First-principles data

| crystal | symmetry | case | theory | remark | result | lab value |
|---|---|---|---|---|---|---|
| orthorhombic ordered Ti2In0.5Al0.5N | Pmmn | (0 1 2) facet | DFT (r2SCAN) | - | workfunction 3.72 eV | - |
| rhombohedral ordered RuSe0.25S1.75 | R3 | start: r²SCAN | GW (G₀W₀@r²SCAN) | - | calculated band-gap energy 1.00 eV | - |
| rhombohedral Ti8Mo3Ge4C9 | R-3m | - | DFT (PBEsol) | - | density 6.33 g/cm3; ΔE vs. competing phases 80 meV per atom; electronic density of states at the Fermi level N(EF) 0.29 per eV per atom | - |
| cubic Be27PoS26 | F-43m | - | hybrid DFT (HSE06) | - | calculated band-gap energy 3.30 eV | - |
| trigonal ZnAlGe2Te5 | P3m1 | - | r²SCAN+rVV10 | - | density 5.53 g/cm3; ΔE vs. competing phases 91 meV per atom; E_coh 3.09 eV atom⁻¹; electronic density of states at the Fermi level N(EF) 0.64 per eV per atom | - |
| rhombohedral CsAcTe2 | R-3m | - | r²SCAN+rVV10 | - | atomic volume 45.7 Å³ per atom | - |
| Ba4Ni3O10 | Cmce | - | DFT (r2SCAN) | - | bulk modulus B 108 GPa | - |
| Ti3Mo4 | R-3m | - | DFT (r2SCAN) | - | modulus of rigidity 40 GPa; elastic modulus (E) 113 GPa | - |
| monoclinic TaO | C2/m | (0 0 1) facet | DFT (r2SCAN) | - | surface energy per unit area 0.87 J m-2 | - |
| monoclinic NaCrTiO4 | P2_1/m | - | DFT (r2SCAN) | - | modulus of rigidity 45 GPa; elastic modulus (E) 116 GPa | - |
| tetragonal Zr7RhInAl | P4/mmm | - | DFT (r2SCAN) | - | atomic volume 21.1 Å³ per atom | - |
| SnSb2I2 | P-3m1 | - | DD-r²SCANH with spin-orbit coupling | - | calculated band-gap energy 0.91 eV | - |
| orthorhombic ZrRuIrGa | Pmmm | (1 1 1) facet | DFT (r2SCAN) | - | workfunction 4.53 eV | - |
| orthorhombic RbLaSiO4 | Pnma | - | DFT (r2SCAN) | - | ΔEf -3.15 eV atom⁻¹ | - |
| natisite-type Li2TiGeO5 | - | - | hybrid DFT (HSE06) | - | calculated band-gap energy 5.56 eV | - |
| orthorhombic LiGaO2 | Pnma | - | DD-RSH-CAM with spin-orbit coupling | - | calculated band-gap energy 7.16 eV | LiGaO2 (Pna21): band gap = 5.6 eV (powder, optical band gap) |
| tetragonal Hf4Ta12InSe7 | P4mm | - | r²SCAN+rVV10 | - | density 12.73 g/cm3; ΔE vs. competing phases 95 meV per atom; E_coh 6.79 eV atom⁻¹; electronic density of states at the Fermi level N(EF) 0.43 per eV per atom | - |
| LuZrN2 | Pmma | - | DFT (r2SCAN) | - | atomic volume 12.6 Å³ per atom | - |
| cubic Sc4C3 | I-43d | - | the study of doping limits (r²SCAN+rVV10, against HSE06's band edges) | - | p-type doping limit relative to the valence band maximum -0.50 eV; E_CBM − E_pin for n-type doping -0.33 eV | - |
| Zr3SbO8 | P1 | - | DFT (r2SCAN) | - | modulus of rigidity 45 GPa; elastic modulus (E) 110 GPa | - |
| trigonal K2W4O13 | P-3 | - | DFT (r2SCAN) | - | modulus of rigidity 53 GPa; elastic modulus (E) 134 GPa | - |
| rhombohedral Pb2Zr4N3 | R-3m | - | r²SCANh | - | calculated band-gap energy 0.00 eV | - |
| triclinic Ca16La7Sb8AsO48 | P1 | - | r²SCANh | - | calculated band-gap energy 4.42 eV | - |
| MgSbF5 | P21/c | - | a hybrid's calculation of manganese's light (HSE06 ΔSCF on r²SCAN+U's structure, scaled to measurement) | - | Mn²⁺ emission energy 2.14 eV | - |
| Mg4Zn2Ni3O9 | Fm-3m | ion: O, by: vacancy, directions: 1 | HSE06 (on a learned potential's structures, which DFT didn't relax again where its forces were small, with any size correction from that potential's own relaxations, and in HSE06's lattice) | here with no correction for the supercell's size | HSE06 migration energy for vacancy-mediated O diffusion along the most favorable pathway 2.63 eV | - |
| rhombohedral MgHfN2 | R-3m | - | DFT (PBEsol) | - | modulus of rigidity 140 GPa; elastic modulus (E) 337 GPa | - |
| AuCrS2 | R-3m | - | r²SCAN+rVV10 | - | ΔEf -0.74 eV atom⁻¹ | - |
| Ni2O3 | R-3 | - | r²SCAN+U | - | ΔEf -0.96 eV atom⁻¹ | Ni2O3 (phase not stated): formation enthalpy = -489.5 kJ/mol |
| triclinic Ag3Al5S9 | P1 | - | r²SCAN+rVV10 | - | atomic volume 21.2 Å³ per atom | - |
| AuPaN2 | R-3m | - | DFT (r2SCAN) | - | density 11.09 g/cm3; ΔE vs. competing phases 149 meV per atom; E_coh 5.95 eV atom⁻¹ | - |
| tetragonal PbCu2HgTe4 | I-42m | - | r²SCAN+rVV10 | - | atomic volume 30.6 Å³ per atom | - |
| tetragonal Ti2ZnAl | P4/mmm | (1 0 2) facet | DFT (PBEsol) | - | workfunction 4.39 eV | - |